K$_{4}$ThS$_{4}$ (C2/m) | DFT-PBEsol | minimum optical phonon frequency ω$_{min}$ at the Γ point (imaginary modes negative): 73.95 1/cm | one-third of the trace of the high-frequency dielectric tensor: 3.716 | directionally averaged long-wavelength refractive index: 1.928
SrZn2F6 (C2/m) | HSE03 | computed band gap E$_{g}$: 6.54 eV
CrSi (P21/c), -3% uniaxial strain along [100], other dimensions held | MACE-MPA-0 (machine-learned potential) | E$_{strained}$ − E$_{unstrained}$: 10.64 meV per atom | σ (uniaxial, tension positive): -9.630 GPa
K$_{2}$S$_{3}$ (Cmc2$_{1}$) | HSE12 | computed band gap E$_{g}$: 2.78 eV
HgCd3Zn4Te8 (R3m), +3.6% shear strain between [0001] and [1-100] | DFT-PBEsol | hole effective mass (harmonic mean over directions): 0.131 m_0 | E$_{strained}$ − E$_{unstrained}$: 2.061 meV per atom | shear component of the stress tensor: 0.589 GPa
PbSrInSbO$_{6}$ (F$\bar{4}$3m), at the lattice parameters of PbSrBiSbO$_{6}$ | hybrid DFT (HSE06) | computed band gap E$_{g}$: 1.88 eV
BaMn$_{2}$Pb$_{2}$ (I4/mmm) | DFT-PBEsol (remark: without LO-TO splitting) | highest phonon wavenumber at q = 0 (without LO–TO splitting): 190 1/cm
WSSe (Cm) | r²SCAN+D3(BJ) | computed E$_{g}$ (direct): 1.821 eV; vs measured: WSSe (alloy, P63/mmc): optical gap = 1.77 eV (1 layer, micro-photoluminescence peak)
AlPS$_{2}$Se$_{2}$ (P1) | hybrid DFT (HSE06) | B$_{0}$: 22 GPa
C$_{20}$H$_{14}$N$_{2}$ (P$\bar{1}$) | r²SCAN+D3(BJ) (remark: doubtful: the cell isn't fully relaxed) | cell volume per atom: 8.8 Å³ per atom; vs measured: volume = 9.28 Å³/atom (296 K, diffraction)
HfTa2WO10 (P4), at 10 GPa | SCAN (remark: doubtful) | hole effective mass (harmonic mean over directions): 0.558 m_0
Ga8Si3GeO4 (C2), +1.5% biaxial strain in the (100) plane | DFT-PBEsol | density of electronic states g(E) within roughly 0.4 eV on either side of the Fermi level: 0.109 states/eV per atom | E$_{strained}$ − E$_{unstrained}$: 3.609 meV per atom | average of the two in-plane principal stresses (tension taken as positive): 2.371 GPa
MnFe$_{2}$SiGe (Pmma) | DFT (r2SCAN) | D$_{calc}$: 6.679 g/cc | mean NN distance: 2.417 Å
HfVSeTe$_{3}$ (Pm), at the lattice parameters of HfNbSeTe$_{3}$ | hybrid DFT (HSE06) | density of electronic states g(E) within roughly 0.2 eV on either side of the Fermi level: 0.263 states/eV per atom | spin polarisation near the Fermi level: 36.30 % | max. atomic spin moment m$_{s}$: 1.885 μB
Hf2VGe2 (P4/mbm) | PET-OMat-S (machine-learned potential) | minimum optical phonon frequency ω$_{min}$ at the Γ point (imaginary modes negative): 61.58 1/cm
Pb$_{2}$HgS$_{2}$Cl$_{2}$ (C2/m) | DFT (r2SCAN) | electron band mass: 0.56 m_0
MgZn$_{5}$S$_{6}$ (C222), uniaxial [001] strain of -2% | GW (G0W0 from PBEsol) | computed E$_{g}$ (direct): 3.416 eV | median optical excitation energy: 7.535 eV
Fe$_{2}$Si$_{8}$As$_{3}$P$_{5}$ (P1), P1-ordered, unlike-pair fraction 42% | DFT-PBEsol | formation energy from the elements: -0.28 eV per atom
KTiTe2 (R3m) | hybrid DFT (HSE06) | computed band gap E$_{g}$: 1.36 eV
SnHgZn$_{2}$S$_{4}$ (I$\bar{4}$2m) | MACE-MPA-0 (machine-learned potential) | elastic tensor component C$_{11}$: 55.34 GPa | elastic tensor component C$_{12}$: 40.36 GPa | elastic tensor component C$_{13}$: 42.40 GPa | elastic tensor component C$_{33}$: 70.85 GPa | elastic tensor component C$_{44}$: -20.26 GPa
Ni5GeAs (P4/mmm) | PET-OMat-S (machine-learned potential) | B$_{0}$: 174 GPa
In$_{2}$BNP$_{2}$ (Cm) | hybrid DFT (HSE06) | computed E$_{g}$ (direct): 0.662 eV
ZrV2CrC4 (R3m) | MACE-MPA-0 (machine-learned potential) | cell volume per atom: 9.7 Å³ per atom
cesium rubidium potassium phosphide Cs3RbK2P2 (P3m1, #156) | DFT (r2SCAN) | electron band mass: 0.21 m_0
PbSrNBr (R3m) | r²SCAN+rVV10 | cell volume per atom: 24.1 Å³ per atom
Ag5Ni3 (P2/m) | AM05 | density of electronic states g(E) within roughly 0.2 eV on either side of the Fermi level: 0.799 states/eV per atom
Al$_{8}$Te$_{3}$Se (Amm2) | DFT-PBEsol | formation energy from the elements: -0.01 eV per atom
GeSi$_{3}$ (P3m1) | DFT-PBEsol | cell volume per atom: 20.6 Å³ per atom
Lu$_{6}$UO$_{12}$ (R$\bar{3}$) | DFT-PBEsol | D$_{calc}$: 9.826 g/cc | mean NN distance: 2.131 Å | unit-cell edge length a: 9.739 Å | lattice constant c: 9.134 Å | average distance from the Lu site to its 7 nearest neighbors: 2.303 Å
RbNaCdTe$_{2}$ (Cm) | DFT-PBEsol | computed band gap E$_{g}$: 1.19 eV
LaCoAs (I4$_{1}$md) | OFR2 | cell volume per atom: 19.8 Å³ per atom
RbKNaSb (P6$_{3}$mc) | SOGGA | electron band mass: 0.10 m_0